Computed values

tetragonal Hf₃Si₂ (P4/mbm) was studied in MS2, where its cell parameter a equals 6.965 Å and its length of lattice vector c equals 3.625 Å. When Hf3Si2 (P4/mbm) is measured, a = 6.982 Å (powder, Debye-Scherrer X-ray diffraction).